Calculated properties

With HSE06, we obtain for the (10-10) surface of zirconium iron silicide Zr2Fe3Si (P63/mmc) (4.3 Å film) a density of states within about 0.2 eV of the Fermi level of 0.438 states/eV per atom, a spin polarisation near the Fermi level of 10.96 % and a largest spin moment on one atom of 2.928 μB.
Calculations on Zn3Al3Ga2 intermetallic (R-3m) with MACE-MPA-0 (machine-learned potential) yield an elastic constant C44 of 18.91 GPa, a highest zone-centre vibration of the computed cell of 240.8 cm⁻¹, a Poisson's ratio (Hill average) of 0.419, a longitudinal speed of sound in a polycrystal of 3.871 km/s, a transverse speed of sound in a polycrystal of 1.443 km/s and an elastic Debye temperature of 191.5 K.
Calculations on the (1 0 1) surface of Rh4Pt5Zn intermetallic (P4/mmm) (10.8 Å film) with HISS yield a work function of 4.77 eV.
With HSE06, we obtain for the neptunium palladium germanide NpPd2Ge2 (I4/mmm) a density of states within about 0.2 eV of the Fermi level of 0.539 states/eV per atom, a spin polarisation near the Fermi level of -11.08 % and a largest spin moment on one atom of 3.801 μB.
With PBEsol, we obtain for Heusler TiCo2Al (Fm-3m) a density of states within about 0.4 eV of the Fermi level of 0.595 states/eV per atom, a spin polarisation near the Fermi level of 35.63 % and a largest spin moment on one atom of 0.547 μB. Measurements on it find an ordered moment of 0.35 μB (for Co).
With HSE06, we obtain for the (11-20) surface of zirconium titanium niobium nitride ZrTiNb2N4 (P3m1) (6.0 Å film) (remark: doubtful: it includes the strain energy of another functional's geometry) a surface energy of 2.57 J/m².
With MS-PBEl, we obtain for the (0 1 0) surface of Ca2PtAu intermetallic (Amm2) (5.8 Å film) a density of states within about 0.2 eV of the Fermi level of 0.396 states/eV per atom.
With SCAN+rVV10, we obtain for Zr substituting for In in rock-salt InP (Fm-3m) (1 in 16) a density of states within about 0.4 eV of the Fermi level of 0.410 states/eV per atom.
With HSE06, we obtain for the (1 0 1) surface of titanium niobium germanide TiNb4Ge3 (I4/mcm) (6.7 Å film) (remark: doubtful: it includes the strain energy of another functional's geometry) a surface energy of 2.05 J/m².
With HSE06, we obtain for a neutral Zn-on-Mg antisite defect (site 1 of 3) in magnesium zinc oxide Mg5ZnO6 (P4/mmm) (48-atom cell, from the pure elements) a formation energy of 2.75 eV.
With PBEsol, we obtain for Y-site Hf in yttrium iridium oxide Y6IrO12 (R-3) (1 in 12) a lattice constant a of 9.676 Å, a lattice constant c of 9.194 Å, a mean distance from the doped site to its 7 nearest neighbours of 2.184 Å and a change in volume per atom of -1.556 %.
With PBEsol, we obtain for Ge-site Ga (site 3 of 3) in ordered Ge0.75Si0.25 (Pmma) (1 in 24) a calculated gap between filled and empty levels of 0.000 eV.